Simulation summary

Q: What does HISS give for Co₃Ni (Pm3̄m, cubic) (remark: doubtful: the cell isn't fully relaxed)?
A: The volume per atom is 11.8 Å3/atom.

Task: estimate the BEEF-vdW result for Y₂PtIn (P4/mmm, tetragonal).
Answer: volume per atom 24.3 Å3/atom

Task: estimate the PET-OMat-S (machine-learned potential) result for ScIrGa₂ (Cmcm, orthorhombic).
Answer: volume per atom 17.1 Å3/atom

Q: What does r2SCAN+D3(BJ)+SOC give for AgGaSe2 (P42/m)?
A: The volume per atom is 29.0 Å3/atom.
When AgGaSe2 (I-42d) is measured, the volume is 24.26 Å³/atom (diffraction).